Calculated properties

[SevenNet-0 (machine-learned potential)] InSc3O6 in #8: formation energy = -3.0 eV per atom
[PBEsol] Pt3Ni3Cd2 in #47: formation energy = -0.1 eV per atom
[LAK] W4Pd5Pt3 in #5 (remark: doubtful: it includes the strain energy of another functional's geometry): formation energy = -0.1 eV per atom
[PET-OMat-S (machine-learned potential)] CoNi4Ag3 in #99: formation energy = 0.2 eV per atom
[r2SCAN+D3(BJ)] BiIn2TiTe6 in #8: formation energy = -0.4 eV per atom
[WC] NbGe2O6 in #162 (remark: doubtful: it includes the strain energy of another functional's geometry): formation energy = -1.9 eV per atom
[r²SCAN] IrGa in #166: formation energy = -0.3 eV per atom [observed: IrGa (Pm-3m): formation enthalpy = -86.6 kJ/mol (give or take 0.019, by direct synthesis calorimetry)]
[MS0] Sc5MnPd4 in #123: formation energy = -0.8 eV per atom
[MS2] Sr5PbTe6 in #162: formation energy = -1.5 eV per atom
[PET-OMat-S (machine-learned potential)] Zr4Cu4Si3Ge in Pm: formation energy = -0.6 eV per atom
[r²SCAN] Ca2Sb2O7 in #4: formation energy = -2.3 eV per atom
[PBEsol] SrVCoP2 in #119: formation energy = -0.9 eV per atom
[HSE06] Pt2NiAuAl6 in #156: formation energy = -0.9 eV per atom
[PBEsol] Ti8PdAuZn2 in #139: formation energy = -0.3 eV per atom
[PBEsol] PdPt2AsTe in #11: formation energy = -0.2 eV per atom
[LDA] Ru3NiAl6 in #38 (remark: doubtful: it includes the strain energy of another functional's geometry): formation energy = -0.6 eV per atom